Simulation summary

formula	space group	measured	theory	remark	result
orthorhombic RhSnY	Pnma	-	DFT (r2SCAN)	-	net magnetic moment 0.00 μB per atom
monoclinic F4MnNa	P2_1/c	ordered moment = 3.52 μB (for Mn, at a low temperature, by neutron diffraction, on a powder)	DFT (r2SCAN)	the magnetic order is undecided	largest atomic moment 3.23 μB; magnetisation 0.61 T; lead of parallel spins over the best other order 0.0 meV per magnetic atom
tetragonal NaPt4Si3	P4/mmm	-	DFT (r2SCAN)	-	net magnetic moment 0.00 μB per atom
hexagonal Cs3Sb	P6_3/mmc	-	r2SCAN+rVV10	-	formation energy -0.55 eV per atom